First-principles data

In experiments on C10H10Cu2O12 (P21/c), the volume is 10.19 Å³/atom (298 K, diffraction).
Task: estimate the r2SCAN+rVV10 result for C10H10Cu2O12 [P21/c].
Answer: volume 9.7 Å³ per atom

Task: estimate the DFT (r2SCAN) result for La3Au3Zn8 [Immm].
Answer: electrons per atom (filled shells, Zn 3d) 10 and band centre from the Fermi level (filled shells, Zn 3d) -7.53 eV

Q: What does DFT (r2SCAN) give for La12Rh6Bi [Im-3]?
A: The volume is 29.8 Å³ per atom.

Task: estimate the DFT (r2SCAN) result for Nb2V3W6 [C2/m].
Answer: hydrostatic bulk modulus 241 GPa

Task: estimate the r2SCAN+rVV10 result for MnAs4S7 [C2/m].
Answer: mean Bader basin volume (Mn) 11.0 Å³, mean Bader basin volume (As) 16.9 Å³ and mean Bader basin volume (S) 24.5 Å³

Task: estimate the DFT (r2SCAN) result for Ag3TeSe [R32].
Answer: elastic constant (C11) 64.4 GPa, elastic constant (C12) 38.6 GPa, elastic constant (C13) 44.6 GPa, elastic constant (C33) 92.0 GPa, elastic constant (C44) 18.0 GPa and elastic constant (C14) 0.5 GPa

Task: estimate the r2SCAN+U result for CsNp(SO4)2 [P21/c].
Answer: net magnetic moment 0.33 μB per atom

Task: estimate the DFT (r2SCAN) result for horváthite-(Y) (NaY(CO3)F2).
Answer: mean Bader basin volume (Na) 8.4 Å³, mean Bader basin volume (Y) 11.8 Å³, mean Bader basin volume (C) 3.4 Å³, mean Bader basin volume (O) 15.9 Å³ and mean Bader basin volume (F) 14.6 Å³

Q: What does DFT (r2SCAN) give for La2Rh3AgSn4 [P-4m2]?
A: The plasma frequency is 4.02 eV, the rms Fermi velocity is 4.56 ×10⁵ m/s, the resistivity times mean free path is 14.5 ×10⁻¹⁶ Ω m², the lowest plasma frequency is 2.85 eV, the highest plasma frequency is 4.49 eV and the resistivity times mean free path along best axis is 11.7 ×10⁻¹⁶ Ω m².

Q: What does r2SCAN+rVV10 give for K2LiScBr6 [Fm-3m]?
A: The energy above hull is 28 meV/atom, the cohesive energy is 3.57 eV/atom and the density is 3.45 g/cm³.

Q: What does DFT (r2SCAN) give for K3Hg2CdF9 [P-3m1]?
A: The formation energy is -2.31 eV per atom.

Task: estimate the DFT (r2SCAN) result for CaMn2O6 [C2/m].
Answer: mean spins with what they induce (Mn) 2.13 μB